At the PBEsol level, Pb2SSnTe2 in No. 164 shows a directionally averaged hole effective mass (harmonic mean) of 0.095 m_e. At the PET-MAD-S 1.6 (machine-learned potential) level, YScCSe in P-3m1 shows a G_Hill of 76.49 GPa, an isotropic Young's modulus in the Voigt–Reuss–Hill (VRH) scheme of 182.6 GPa, a c11 of 197.0 GPa, a c12 of 46.38 GPa, a c13 of 46.28 GPa and a c33 of 223.9 GPa. According to SevenNet-0 (machine-learned potential), Ge4SSe2Te in Cmmm has a G_Hill of 36.80 GPa, an isotropic Young's modulus in the Voigt–Reuss–Hill (VRH) scheme of 91.88 GPa, a ν_H of 0.248, a v_L (polycrystal) of 4.513 km s⁻¹, a polycrystalline transverse sound velocity of 2.611 km s⁻¹ and a Debye temperature from elastic constants of 301.7 K. At the MACE-MPA-0 (machine-learned potential) level, GaSbSn in No. 164 (+3% axial strain in the [1-100] direction) shows an average volume per atom of 33 Å³/atom. According to r²SCAN, C4HfNb2Ta in No. 10 has a density of 10.72 g/cc, a mean nearest-neighbor separation of 2.247 Å, a lattice parameter a of 5.525 Å, a unit cell dimension b of 3.187 Å, a unit cell dimension c of 5.531 Å and a conventional unit cell angle β of 109.4 degrees. According to r²SCAN, Sr3CaAu in Pm-3m has a lattice parameter a of 6.147 Å, a density of 3.574 g/cc and a mean nearest-neighbor separation of 3.328 Å. At the r²SCAN level, F6SnZn in No. 148 (+1.5% (0001) biaxial strain) shows a ΔE vs. the undeformed cell of 0.485 meV atom⁻¹ and a half-trace of the in-plane stress tensor (compression negative) of 0.375 GPa. At the PBEsol level, Mo4Rh3Pt in Cmm2 shows a resistivity ρ at 300 K of 11 micro-ohm cm. At the DD-RSH-CAM+SOC level, LiO6Pb2Sc in No. 146 (+0.8% axial strain in the [11-20] direction) shows a calculated smallest direct gap of 2.843 eV. At the HSE06 level, Mo4NbTa in No. 65 shows an average volume per atom of 16 Å³/atom. According to HSE06, AsAu3Se4 in No. 121 has a formation enthalpy of 0.1 eV atom⁻¹. At the r²SCAN level, antiperovskite Ba3SnO in Pm-3m (remark: without LO-TO splitting) shows a top zone-centre optical mode of 169 cm-1. According to r²SCAN, Ba2La2O2S3 in No. 12 (using the Sr2La2O2S3 cell parameters) has a mean nearest-neighbor separation of 2.478 Å and an average Ba-site bond length (3 nearest neighbors) of 2.605 Å. At the PBEsol level, Pb5Se6Sr in No. 12 shows a bulk modulus of 52 GPa. At the HISS level, Ta2Zr5 in No. 139 shows a lowest zone-center optical phonon frequency (negative if imaginary) of 59.12 cm-1. At the DD-RSH-CAM level, γ-NOTa shows a calculated band-gap energy of 3.9 eV. In experiments on it, the optical gap is 2.15 eV (roughly, at an unstated temperature).